CoNiIr4 in P4/mmm
functional: TM
net magnetic moment μ: 0.21 μ_B/atom

Be4Si3CN8 in C2, -3.6% uniaxial strain along [001]
functional: AM05
calculated min. direct gap: 3.581 eV

MgHg3O4 in Pmmm
functional: TPSS
mean density of states in a window of roughly ±0.2 eV centred on EF: 0.211 states/eV per atom

AlW3 in P4/mmm
functional: HSE06 hybrid DFT
remark: without LO-TO splitting
highest Γ-point phonon frequency: 353 cm⁻¹

MoSTe in R3m, +2% biaxial strain in the (0001) plane
functional: DFT-LDA
calculated min. direct gap: 1.228 eV

NaBiSSe in R3m
functional: DFT (PBEsol)
calculated bandgap energy: 1.24 eV

W2Al in P-3m1
functional: HSE06 hybrid DFT
C13: 118.4 GPa
C33: 494.5 GPa
C44: 93.06 GPa
νH: 0.304
polycrystalline longitudinal sound velocity: 5.313 km s⁻¹
polycrystalline transverse sound velocity: 2.822 km s⁻¹

CdAlAsO in Pca21
functional: BLYP
me*: 0.11 m_e

Hg3ZnTe4 in Pm, -3.6% uniaxial strain along [100], other dimensions held
functional: Stillinger-Weber (force field)
strain energy: 9.217 meV per atom
σ (uniaxial, tension positive): -2.535 GPa

SrMgAu2Si2 in P-3m1
functional: r2SCAN meta-GGA
heat of formation: -0.52 eV per atom

Pb4SnSTe4 in R3m
functional: TASK
remark: doubtful
me*: 0.17 m_e

nickel ditelluride (NiTe2) in Pa-3
functional: r2SCAN meta-GGA
bulk modulus: 82 GPa
expt.: NiTe2 (P-3m1): bulk modulus 53.3 GPa (synchrotron powder XRD at room temperature)